DFT results

Experimentally, CsCl (Fm-3m) has a volume of 43.24 Å³/atom (diffraction). According to PBEsol, rock-salt CsCl in Fm-3m, #225 has a volume of 41 Å³ per atom.
At the PET-OMat-S (machine-learned potential) level, CoCu<sub>2</sub>Ni in Cmmm, #65 shows an energy of formation of 0.1 eV per atom.
At the PBE+D3(BJ) level, NbMo<sub>3</sub>S<sub>3</sub>Se<sub>2</sub>Te<sub>3</sub> in Pm, #6 shows a lattice constant a of 5.776 Å, a lattice constant b of 3.271 Å, a lattice constant c of 13.15 Å, a density of 6.813 g/cm³, a mean distance to the nearest neighbour of 2.511 Å and a β of the conventional cell of 93.03 °.
According to SevenNet-l3i5 (machine-learned potential), V<sub>4</sub>AlTe<sub>8</sub> in F-43m, #216 has a volume of 27 Å³ per atom.
According to PBE+U, Ca5V3O12 in P-1 has an energy of formation of -2.9 eV per atom.
At the GFN1-xTB (tight binding) level, Ga<sub>3</sub>Al<sub>4</sub>PAs<sub>6</sub> in Cm, #8 ((100) biaxial strain, ε = +2%) shows an energy relative to the unstrained cell of 6.717 meV/atom and a mean in-plane stress, positive in tension of 2.315 GPa.
According to GFN1-xTB (tight binding), Si<sub>3</sub>C<sub>2</sub>Ge in P3m1, #156 (remark: doubtful: it relaxed to a cell whose proportions differ from the given one's by over 8%) has an elastic constant C33 of 315.3 GPa and an elastic constant C44 of 63.65 GPa.
At the PBEsol level, AlInN<sub>2</sub> in R-3m, #166 (in the ScInN<sub>2</sub> lattice) shows a mean distance to the nearest neighbour of 2.239 Å and a mean distance from the Al site to its 6 nearest neighbours of 2.192 Å.
At the WC level, Na2Mg2CS in P4mm shows an energy of formation of -0.3 eV per atom.
At the PBE+D3 level, MgZnO<sub>2</sub> in P3m1, #156 ((0001) biaxial strain, ε = +1%) shows an energy relative to the unstrained cell of 1.215 meV/atom and a mean in-plane stress, positive in tension of 1.861 GPa.
At the PBE level, NbVO<sub>5</sub> in Pmn2<sub>1</sub>, #31 (under uniaxial strain of -3% in the [010] direction, other dimensions fixed) shows a calculated band gap of 1.6 eV.
At the PET-OMat-S (machine-learned potential) level, NaAg2 in Fd-3m (at 2.5 GPa) shows a lowest optical phonon at the zone centre (negative if imaginary) of 57.67 cm⁻¹.
At the PBE level, CeY in R-3m, #166 shows an energy of formation of 0.1 eV per atom.
At the PBEsol level, Ca3Ag3As2P in P-62m shows a volume of 20 Å³ per atom.
At the r2SCAN+rVV10 level, Li<sub>2</sub>FeP<sub>2</sub>S<sub>6</sub> in P312, #149 ((0001) biaxial strain, ε = +1.5%) shows a net moment of 0.4 μB per atom.
According to MACE-MPA-0+D3(BJ) (machine-learned potential), Ba<sub>2</sub>OBr<sub>2</sub> in Cmmm, #65 has a volume of 31 Å³ per atom.
According to r2SCAN, TiTaAl<sub>6</sub> in Cmmm, #65 ((010) biaxial strain, ε = +3%) has a lattice constant a of 5.569 Å, a lattice constant b of 8.443 Å, a lattice constant c of 5.572 Å, a density of 4.953 g/cm³, a mean distance to the nearest neighbour of 2.784 Å and a shortest distance from Ti to its first shell of neighbours of 2.784 Å.
According to MACE-MPA-0 (machine-learned potential), HfMoN<sub>2</sub> in P-6m2, #187 (remark: doubtful: it relaxed to a cell whose proportions differ from the given one's by over 8%) has a shear modulus (Hill average) of 84.16 GPa, a Young's modulus (Hill average) of 222.6 GPa, an elastic constant C11 of 389.6 GPa, an elastic constant C12 of 209.2 GPa, an elastic constant C13 of 148.1 GPa and an elastic constant C33 of 215.2 GPa.
According to SevenNet-0 (machine-learned potential), LiCs₂SbI₆ in Fm-3m (+0.75% (001) biaxial strain) (remark: without LO-TO splitting) has a top optical phonon of 164 cm⁻¹.
According to PBE, CsAgCl2 in P-3m1 (remark: doubtful) has a hole mass (harmonic mean over directions) of 1.669 m_e.
At the PBE level, AlBSb2 in R3m shows a density of states within about 0.2 eV of the Fermi level of 0.032 states/eV per atom.
According to LDA, Sc2Ni2N3Cl3 in P-6m2 has a largest spin moment on one atom of 1.161 μB.
At the AM05 level, ScGaAl<sub>2</sub>N<sub>4</sub> in P3m1, #156 shows a hole mass (harmonic mean over directions) of 0.793 m_e.
According to GFN1-xTB (tight binding), InAlPAs in P3m1, #156 ((0001) biaxial strain, ε = -0.5%) has an energy relative to the unstrained cell of 0.489 meV/atom and a mean in-plane stress, positive in tension of -0.665 GPa.